DFT results

Crystal	Symmetry	Case	Theory	Remark	Result	experiment
Cu2O	Pn-3m	-1.5% biaxial strain in the (001) plane	PET-OMat-S (machine-learned potential)	-	minimum optical phonon frequency ω_min at the Γ point (imaginary modes negative) 60.95 cm⁻¹	-
hexagonal manganese selenide	P6₃/mmc	uniaxially strained by +1% along [0001]	HSEsol	-	calculated lowest direct band-gap energy E_dir 2.354 eV; maximum local spin moment 4.344 μ_B	MnSe (F-43m): band gap = 3.4 eV (film)
Mo₂SeS₃	-	two-dimensional (2D) nanosheet, uniaxial Δa/a0 = -0.8%, with a the shortest lattice vector	PW91	-	average electron effective mass 0.58 m₀	-
trigonal Hf₈Al₄CN₃	P3̄m1	+1.5% isotropic strain within the (0001) plane	PBEsol	-	calculated VBM–CBM gap 0.00 eV	-
Na4AuTl3	P-4m2	-	PET-OMAD-S (machine-learned potential)	-	atomic volume 23.8 Å³ per atom	-
VFe2Si	Fm-3m	on the lattice of MnFe2Si	PET-OMat-S (machine-learned potential)	-	second-order elastic constant C11 244.1 GPa; second-order elastic constant C12 269.0 GPa; second-order elastic constant C44 119.4 GPa	-
orthorhombic Mg₁₀AlAs	Amm2	uniaxially strained by -1.2% along [010]	PBEsol	-	density of electronic states g(E) within roughly 0.4 eV on either side of the Fermi level 0.395 states/eV per atom; ΔE vs. the undeformed cell 0.655 meV per atom; uniaxial stress σ (positive in tension) -0.866 GPa	-
B4PAs2Sb	Pmm2	-	GFN1-xTB (tight binding)	-	G_VRH 116.9 GPa; E_Hill 278.2 GPa; VRH Poisson's ratio 0.190; empirical Vickers hardness estimate 17.65 GPa; vL (polycrystal) 7.582 km s⁻¹; aggregate shear-wave velocity VS 4.689 km s⁻¹	-
ZrPd4Te5Se5	P3m1	-	vdW-DF-cx	-	atomic volume 23.3 Å³ per atom	-
NaCl-type yttrium arsenide	-	uniaxially strained by -2.25% along [001]	PBE	-	density of electronic states g(E) within roughly 0.2 eV on either side of the Fermi level 0.112 states/eV per atom; ΔE vs. the undeformed cell 7.417 meV per atom; uniaxial stress σ (positive in tension) -4.438 GPa	-
In3Al2As3Bi2	R3m	-	PET-OMat-S (machine-learned potential)	-	G_VRH 20.82 GPa; E_Hill 53.76 GPa; VRH Poisson's ratio 0.291; vL (polycrystal) 3.563 km s⁻¹; aggregate shear-wave velocity VS 1.933 km s⁻¹; ΘD (elastic) 204.3 K	-
monoclinic WMoS₃Te	P2₁/m	-	rVV10	doubtful	average electron effective mass 0.60 m₀	-